Within diffusion Monte Carlo on cohesion (with LDA's fixed nodes), O8 Se3 Te1 [Pm, No. 6] is found to have an atomisation energy per atom calculated with diffusion QMC of 3.34 eV per atom. Ga1 Gd1 O6 W1 [P2₁, No. 4] was studied in r2SCAN, where its maximum local magnetic moment equals 6.86 Bohr magnetons, its magnetization equals 0.00 T and its energy of the lowest non-ferromagnetic order relative to the ferromagnetic state equals -1 meV per magnetic atom. Au1 Cl2 Tl1 [I4/mcm, No. 140] was studied in r2SCAN, where its magnetization M equals 0.0 Bohr magnetons per atom. Cu1 O6 V2 [P-1, No. 2] was studied in r2SCAN (remark: the magnetic order is undecided), where its magnetization M equals 0.1 Bohr magnetons per atom. Within r²SCAN+U, O7 V3 [P2₁/m, No. 11] is found to have a D_calc of 3.04 g/cm^3. In the lab, O7 V3 (C2/c) shows a density of 3.58 g/cm³. Within r2SCAN, As1 Au2 Ca2 Zn1 [Pmc2₁, No. 26] (without spin polarization) is found to have a compression modulus of 68 GPa. As3 Cd4 Li1 [Imm2, No. 44] was studied in r2SCAN, where its D_calc equals 5.79 g/cm^3, its signed distance to the hull of all other phases (positive above) equals 103 meV atom⁻¹, its cohesion energy equals 2.04 eV per atom and its Fermi-level density of states equals 0.02 per eV per atom. Within optB86b-vdW, IrTeBr [Pmmn] is found to have a magnetization M of 0.0 Bohr magnetons per atom. Gd4CN2Cl2 [P-3m1] was studied in r²SCAN+rVV10, where its formation energy equals -1.8 eV per atom. Within the Hubbard-I limit (on PBEsol, with multiplets scaled to measurement), Ca1 Eu2 H6 [P-62m, No. 189] is found to have a valence of the f ion in the Hubbard-I limit of 2. Within r2SCAN, CaPd2Si [Pnma] is found to have a formation energy of -0.8 eV per atom. Within r2SCAN, Li5Mg2B3N6 [P3m1] is found to have a formation energy of -1.0 eV per atom. Within PBE, Br1 F4 Na1 [I4/mcm, No. 140] is found to have a V/N of 15 Å3/atom. Within HSE06, Hg1 Te3 Tl4 [Iba2, No. 45] is found to have a calculated VBM–CBM gap of 0.6 eV. Bi1 Se3 Y1 [Cmc2₁, No. 36] was studied in LDA, where its formation energy equals -1.1 eV per atom. Rb3 S5 Tl7 [P1, No. 1] was studied in PBEsol, where its D_calc equals 6.68 g/cm^3. Within PBE, Cu1 K1 O2 [Cmcm, No. 63] is found to have a calculated VBM–CBM gap of 0.8 eV. Cs1 Na1 Si2 [C2/c, No. 15] was studied in r2SCAN, where its V/N equals 34 Å3/atom. Within r2SCAN, Mg2 Pt2 Sn1 [P4/mbm, No. 127] is found to have a compression modulus of 110 GPa. Within an optimally tuned hybrid (PBE-based), Ba2 Ga1 O6 Sb1 [Fm-3m, No. 225] is found to have an optimally tuned short-range exact-exchange fraction of 24.8 % and a spatial spread of the Wannier orbital on which the hybrid functional is tuned of 0.96 Å². Within r2SCAN, LiTlZn2O4 [I-42m] is found to have a G of 28 GPa and a modulus of elasticity in tension of 78 GPa. Within PBE, Cs9 Gd1 Te6 [I-4, No. 82] is found to have a maximum local magnetic moment of 6.96 Bohr magnetons, a magnetization of 0.09 T and an energy of the lowest non-ferromagnetic order relative to the ferromagnetic state of 0.0 meV per magnetic atom. Cs2 Hg1 Ni2 S4 [Fmmm, No. 69] was studied in r2SCAN, where its magnetization M equals 0.0 Bohr magnetons per atom. Cs2 Fe1 O5 P1 [Cc, No. 9] was studied in HSE06, where its HSE06 band gap equals 4.20 eV. Within HSE06, α-GaPO4 [P3121] is found to have a calculated smallest direct band-gap energy Eg,dir of 6.78 eV, a D_calc of 3.42 g/cm^3 and a signed distance to the hull of all other phases (positive above) of 7 meV atom⁻¹. In experiments on it, the band gap is 7.1 eV and the density is 3570 kg/m³. Within r²SCAN+rVV10, Br5 Sr1 Tl3 [P4₁, No. 76] is found to have a D_calc of 6.25 g/cm^3, a signed distance to the hull of all other phases (positive above) of 11 meV atom⁻¹ and a cohesion energy of 3.26 eV per atom. Within r²SCAN+rVV10, Ca2 I2 Se1 [P-3m1, No. 164] is found to have a V/N of 34 Å3/atom. Within r²SCAN+U, Cl2 Cr1 F1 Li1 [Pmmm, No. 47] is found to have a maximum local magnetic moment of 3.48 Bohr magnetons, a magnetization of 0.00 T and an energy of the lowest non-ferromagnetic order relative to the ferromagnetic state of -52 meV per magnetic atom. Within HSE06, Si4As2Te3 [P-3] is found to have a calculated VBM–CBM gap of 1.9 eV. Pt3 Sb4 Zr3 [I-43d, No. 220] was studied in r2SCAN, where its D_calc equals 10.60 g/cm^3, its signed distance to the hull of all other phases (positive above) equals 64 meV atom⁻¹ and its cohesion energy equals 5.34 eV per atom. Hf1 O2 [P4₂/nmc, No. 137] (gap: HSE06, wavelength: 589, thickness: 500) was studied in r²SCAN with independent particles and HSE06's gap, at 589 nm, where its index of refraction at λ = 589 nm (if hν is below the direct bandgap) equals 2.14 and its birefringence at 589 nm (if below the direct band gap) equals 0.094. K2Po [Fm-3m] was studied in r²SCAN+rVV10, where its V/N equals 48 Å3/atom.